Task: estimate the DFT (PBEsol) result for Al6InN7 in R-3m, no. 166.
Answer: electron effective mass 0.65 mₑ

Q: What does MS2 give for PtPd3Ge4 in Pm (-3% biaxial strain in the (001) plane, other dimensions held)?
A: The electronic density of states near the Fermi level (within about 0.2 eV) is 0.277 states/eV per atom.

Task: estimate the hybrid DFT (HSE06) result for magnesium thiochromite in Fd-3m, no. 227 (at 5 GPa).
Answer: magnetic moment per atom 0.9 Bohr magnetons per atom

Task: estimate the DFT (PBE) result for KAg2PS4 in I-42m, no. 121 (on the lattice of KAg2SbS4) (remark: without LO-TO splitting).
Answer: ω_max(Γ) 460 cm-1

Task: estimate the DFT (LDA) result for K3Fe2Cl7 in I4/mmm, no. 139.
Answer: highest spin moment of any atom 3.488 μB

Q: What does DFT (r2SCAN) give for CrW3C2N2 in Fmm2 (+1.2% biaxial strain in the (001) plane)?
A: The electronic density of states near the Fermi level (within about 0.2 eV) is 0.387 states/eV per atom, the strain energy per atom is 7.918 meV atom⁻¹ and the average of the two in-plane principal stresses (tension taken as positive) is 10.53 GPa.

Task: estimate the PBE+U result for CaCr7O12 in Im-3, no. 204.
Answer: enthalpy of formation -2.3 eV per atom

Measurements on YAl2 (Fd-3m) find a density of 3.933 g/cm³ (X-ray density) and a = 7.863 Å (powder XRD).
Task: estimate the DFT (PBE) result for cubic Laves phase yttrium dialuminide.
Answer: crystal density 3.888 g/cc, average nearest-neighbour interatomic distance 2.944 Å, a 7.874 Å and average distance from the Y site to its 16 nearest neighbors 3.301 Å

Q: What does DFT (LDA) give for LiLa4AgO8 in Cmmm, no. 65?
A: The V/N is 13 Å³ per atom.

Task: estimate the DFT (PBEsol) result for RbBiTe2 in P6_3/mmc, no. 194.
Answer: elastic stiffness coefficient c13 18.47 GPa, elastic stiffness coefficient c33 45.20 GPa, elastic stiffness coefficient c44 17.22 GPa, ν_VRH 0.273, polycrystalline P-wave velocity 2.779 km/s and transverse elastic wave velocity in the polycrystal 1.554 km/s

Q: What does PET-OMAD-S (machine-learned potential) give for ScAl2 in Fd-3m (on the lattice of YAl2)?
A: The bulk modulus B_0 is 56 GPa.

Task: estimate the PBE+D3(BJ) result for In5Ga2PAs6 in R3m, no. 160.
Answer: V/N 27 Å³ per atom

Task: estimate the PBE+U result for RbNi3Al8O17 in R3m, no. 160.
Answer: V/N 11 Å³ per atom

In experiments on unstrained ZnO (P63mc), the volume is 11.90 Å³/atom (293 K, diffraction).
Task: estimate the PET-MAD-S 1.6 (machine-learned potential) result for zinc-blende ZnO (-2% biaxial strain in the (111) plane).
Answer: V/N 12 Å³ per atom

Task: estimate the PET-MAD-S 1.6 (machine-learned potential) result for NaY2Zn8In in Pmm2 (remark: without LO-TO splitting).
Answer: ω_max(Γ) 239 cm-1

Task: estimate the DFT (PBE) result for Ba3MnP3 in Cmce, no. 64.
Answer: enthalpy of formation -0.9 eV per atom

Task: estimate the DFT (PBE) result for an isolated sheet of tungsten diselenide (on the lattice of WS2).
Answer: hole conductivity effective mass (directional harmonic mean) 0.518 mₑ

Task: estimate the DFT (r2SCAN) result for Cs3Rb5O4 in R3m, no. 160.
Answer: electron effective mass 0.40 mₑ

Q: What does DFT (PBEsol) give for KSnS2 in R-3m, no. 166 (+3% uniaxial strain along [0001])?
A: The electronic density of states near the Fermi level (within about 0.2 eV) is 0.702 states/eV per atom, the ⟨v_F⟩ is 2.592 10⁵ m/s, the strain energy per atom is 3.598 meV atom⁻¹ and the applied uniaxial stress (σ > 0 for tension) is 1.636 GPa.

Q: What does DFT (PBEsol) give for Zn2SeTe in P2, no. 3?
A: The a is 7.109 Å, the b lattice parameter is 4.107 Å, the unit cell dimension c is 9.276 Å, the crystal density is 6.205 g/cc, the average nearest-neighbour interatomic distance is 2.519 Å and the β (conventional cell) is 90.19 °.

Q: What does PET-OMat-S (machine-learned potential) give for WMoN2 in Pnnm, no. 58?
A: The V/N is 10 Å³ per atom.

Task: estimate the GLLB-SC result for Pb2ZrSnO6 in P4mm (-3.6% uniaxial strain along [001]).
Answer: hole conductivity effective mass (directional harmonic mean) 0.741 mₑ

Task: estimate the DFT (PBEsol) result for Ag4TeO5 in P-1, no. 2 (-1% biaxial strain in the (010) plane) (remark: doubtful: the gap is so narrow that the bands may be crossed or inverted).
Answer: theoretical band-gap energy 0.1 eV

Q: What does GLLB-SC give for vacancy-ordered double perovskite rubidium hexachlorotellurate?
A: The theoretical E_g^dir is 4.328 eV.

Task: estimate the SevenNet-l3i5 (machine-learned potential) result for MgFeO3 in R-3 (+2% biaxial strain in the (0001) plane, other dimensions held).
Answer: strain energy per atom 8.000 meV atom⁻¹ and average of the two in-plane principal stresses (tension taken as positive) 6.024 GPa

Q: What does GFN1-xTB (tight binding) give for Si5GeN8 in Pm?
A: The theoretical band-gap energy is 3.9 eV.

Q: What does PET-OMat-S (machine-learned potential) give for TaGeSi in I4mm, no. 107 (-1% uniaxial strain along [110])?
A: The strain energy per atom is 1.457 meV atom⁻¹ and the applied uniaxial stress (σ > 0 for tension) is -3.111 GPa.

Task: estimate the PBEsol+D3 result for cubic perovskite AlBiO3 in Pm-3m (at 5 GPa).
Answer: electron effective mass 0.18 mₑ

Task: estimate the PET-OMat-S (machine-learned potential) result for Zn4S3Se in P3m1 (+1% uniaxial strain along [11-20]).
Answer: V/N 21 Å³ per atom

Task: estimate the vdW-DF-cx result for SbNbCl8 in C2/m, no. 12 (at 0.5 GPa).
Answer: V/N 26 Å³ per atom

Q: What does DFT (r2SCAN) give for HfTi2Mo3N6 in P3m1, no. 156 (+1.6% biaxial strain in the (0001) plane)?
A: The lattice strain perpendicular to the (0001) planes is -1.018 %.

Q: What does DFT (PBE) give for Mg3Hg3Se5S in Cm, no. 8 (+1.5% biaxial strain in the (001) plane)?
A: The V/N is 29 Å³ per atom.